Simulation summary

ordered PbS0.4Se0.6 in R-3m | LDA | V/N: 26.0 Å³ per atom
Na2NbNO6 in R32 | SevenNet-l3i5 (machine-learned potential) | V/N: 15.1 Å³ per atom
ordered Hf0.5Ti0.5WSi2 in Pm | PBEsol | V/N: 14.9 Å³ per atom
Os3Ga in P63/mmc | PBE | V/N: 14.4 Å³ per atom
alpha-gallium | LDA | V/N: 18.5 Å³ per atom [experiment: volume 19.59 Å³/atom (diffraction)]
β-copper(I) tetraiodomercurate(II) | LDA | V/N: 29.2 Å³ per atom [experiment: volume 32.45 Å³/atom (diffraction)]
Ta2NbSe2Te4 in Cm | PBE+D3(BJ) | V/N: 23.5 Å³ per atom
B2 MgAg | SCAN | V/N: 17.5 Å³ per atom [experiment: volume 18.00 Å³/atom (diffraction)]
MoReS4 in P-6m2 | rev-vdW-DF2 | V/N: 17.7 Å³ per atom
ZrTaGe2 in Pmm2, pressure: 5 GPa | PBE | V/N: 17.8 Å³ per atom
ordered Sn0.2Si0.8 in R-3m, +1.2% isotropic strain within the (10-10) plane | PBE | V/N: 23.6 Å³ per atom
TaVO5 in Pm | MACE-MPA-0 (machine-learned potential) | V/N: 13.2 Å³ per atom [experiment: TaVO5 (Pnma): volume 16.19 Å³/atom (diffraction)]
Sb4O4SeTe in C2/m | MACE-MPA-0 (machine-learned potential) | V/N: 18.5 Å³ per atom
Ba2NiVO6 in P4/mmm | LDA (remark: doubtful) | V/N: 11.5 Å³ per atom
rutile niobium dioxide in P42/mnm | PBE | V/N: 12.0 Å³ per atom [experiment: NbO2 (I41/a): volume 11.59 Å³/atom (diffraction)]
RhCd2 in P4/mmm, +0.8% isotropic strain within the (001) plane | WC | V/N: 20.5 Å³ per atom
rock-salt scandium monosulfide | r2SCAN | V/N: 17.8 Å³ per atom [experiment: volume 17.23 Å³/atom (diffraction)]
B2 MgLa in Pm-3m | PBE+D3(BJ) | V/N: 29.6 Å³ per atom [experiment: volume 31.29 Å³/atom (diffraction)]
TaMo2C3 in P-6m2, uniaxially strained by +0.8% along [0001] | PBE | V/N: 10.9 Å³ per atom
titanium aluminide in P-6m2, +1.6% isotropic strain within the (11-20) plane | PBE | V/N: 16.9 Å³ per atom
rock-salt NaCl in Fm-3m | PBEsol+D3 | V/N: 21.7 Å³ per atom [experiment: volume 22.43 Å³/atom (diffraction)]
fcc gold | revPBE | V/N: 18.6 Å³ per atom [experiment: volume 16.96 Å³/atom (diffraction)]
barium iron tantalate in P4/mmm | PET-OMat-S (machine-learned potential) (remark: not the ground state) | V/N: 13.9 Å³ per atom
diamond-cubic tin | LDA | V/N: 34.0 Å³ per atom [experiment: volume 34.19 Å³/atom (diffraction)]